DFT results

According to HSE, Mg3Nb6O11 (P-3m1) (-0.75% biaxial strain in the (10-10) plane) has a volume of 11.6 Å^3/atom. Measurements on unstrained Mg3Nb6O11 (P-3m1) find a volume of 11.80 Å³/atom (diffraction).
According to PET-OMat-S (machine-learned potential), Cr2As (Fm-3m) (remark: not the ground state) has a K0 of 118 GPa.